Computed values

ScLuPCl in R3m, (11-20) surface plane, 3.8 Å thick layer; PBEsol; computed band gap 0.00 eV
Al2GaP3 in P3m1, substitutional Cd on the Ga site, 1/4 substitution; PBEsol (remark: doubtful: it includes the strain energy of another functional's geometry); energy of substitution 1.47 eV
Ga2AlP2As in P3m1, (11-20) surface, 5.9 Å film; PBEsol; mean NN distance 2.357 Å; vertical distance between the film's topmost and bottommost nuclei 4.532 Å; shortest interatomic distance 2.318 Å
WSiC2 in P3m1, (11-20) surface, 4.6 Å film; LDA (remark: doubtful: it includes the strain energy of another functional's geometry); surface energy γ 2.46 J m-2
GaLaTe3 in P3m1; PET-MAD-S 1.6+D3(BJ) (machine-learned potential); volume 35.6 Å³/atom
B2 CsH, neutral native Cs interstitial, 32 atoms/cell; PBE+D3(BJ); net spin magnetic moment per cell 0.944 μ_B; max. atomic spin moment ms 0.052 μ_B
Sb2InP3 in P-6m2, (11-20) surface plane, 9.2 Å thick layer; r2SCAN+D3(BJ); electronic density of states near the Fermi level (within about 0.2 eV) 0.285 states/eV per atom
Na2Te in Pnma, (010) surface, 7.2 Å film; PBE; computed lowest direct band-gap energy E_dir 1.601 eV
TiNbSi4 in Amm2, (010) surface, 7.1 Å film; PET-MAD-S 1.6 (machine-learned potential); surface energy γ 2.16 J m-2
sulvanite Cu3NbSe4 in P-43m, Re substituting for Nb, 1 in 4; r2SCAN; energy of substitution 3.62 eV
WMo3Te8 in P-6m2; rev-vdW-DF2; computed largest eigenvalue gap in the neighborhood of the Fermi level 0.707 eV; computed ε(lowest unoccupied) − ε(highest occupied) 0.707 eV
In2CaSi2 in P4mm, substitutional Mg on the In site, 12.5% Mg substitution; r2SCAN; lattice constant a 4.341 Å; lattice parameter c 7.309 Å; ⟨d⟩ from the doped site to its 10 NNs 2.996 Å; change in average atomic volume -1.135 %
Si3H in P-3m1; WC (remark: doubtful: it includes the strain energy of another functional's geometry); formation energy from the elements 0.03 eV/atom
ordered KCl0.5Br0.5 in R-3m, (11-20) surface plane, 6.8 Å thick layer; PBEsol; computed lowest direct band-gap energy E_dir 3.898 eV
CoIrGeSi in P2_1, (1 0 0) surface plane, 9.2 Å thick layer; r2SCAN+rVV10; electronic density of states near the Fermi level (within about 0.2 eV) 0.689 states/eV per atom
hcp Al in P6_3/mmc, (10-10) surface plane, 4.9 Å thick layer; revPBE; surface energy γ 0.67 J m-2 [observed: Al (fcc, Fm-3m): mean surface energy 1.169 J/m² (polycrystal, ultrasonic measurement)]
Ni3Te2 in P2_1/m, (0 1 0) surface plane, 3.7 Å thick layer; PBE; electronic density of states near the Fermi level (within about 0.2 eV) 0.861 states/eV per atom
C54 TiGe2, (0 1 0) surface plane, 10.7 Å thick layer; r2SCAN; vacuum work function 4.67 eV
ZnCd2Te3 in Cmc2_1; MACE-MPA-0 (machine-learned potential); lowest zone-centre optic mode frequency (negative when imaginary) 27.09 1/cm
MoSeTe in Cm, neutral Te vacancy defect (site 4 of 4), relative to the pure elements, supercell of 24 atoms; rev-vdW-DF2; E_f 2.75 eV
Zn3Li in P6_3/mmc, (0001) surface plane, 6.6 Å thick layer; LDA (remark: doubtful: it includes the strain energy of another functional's geometry); surface energy γ 1.14 J m-2
ordered Ge1.5Si1.5N4 in R3, substitutional Al on the Si site, 1/6 substitution; PBEsol; lattice constant a 9.433 Å; lattice parameter c 5.782 Å; ⟨d⟩ from the doped site to its 4 NNs 1.878 Å; change in average atomic volume 1.478 %
Fe2CoMn in P4/mmm, (110) surface, 7.8 Å film; PBEsol; net magnetic moment μ 2.05 Bohr magnetons per atom
hexagonal diamond Sn in P63/mmc, (0001) surface, 3.8 Å film, hydrogen-capped; SevenNet-l3i5 (machine-learned potential); γ (relative to bulk and molecular H2) 0.598 J m-2
SnHfGeSi3N8 in Pm; PBE (remark: doubtful: the cell and its end members may not have kept one structure); E_mix (ref. Sn2GeSi3N8 and Hf2GeSi3N8, both Pm) 3.155 meV/atom
Cu2InAlO4 in P-3m1; PBE; volume 12.2 Å³/atom
GaSb, (1 1 0) surface plane, 17.6 Å thick layer; PBE+rVV10L; ionization potential (IP) 4.47 eV [observed: ionisation energy 4.76 eV (single crystal, (110) face, photoelectric threshold)]
Ga3P2As in P3m1, (11-20) surface plane, 3.9 Å thick layer; MS2; computed band gap 1.93 eV
Mo2P2O in R-3m, (0001) surface plane, 18.6 Å thick layer; r2SCAN; vacuum work function 4.80 eV
ordered Si0.375Ge0.625 in Amm2; GFN1-xTB (tight binding); volume 23.4 Å³/atom
ordered Ba0.5Sr0.5TiO3 in Pm, neutral Sr on the Ti site, 30 atoms/cell; PBEsol; average outward displacement of the defect's nearest neighbors 0.240 Å; displacement d_max of the most displaced host atom 0.785 Å
CoWB in Pnma; PBEsol; volume 10.0 Å³/atom [observed: volume 10.20 Å³/atom (diffraction)]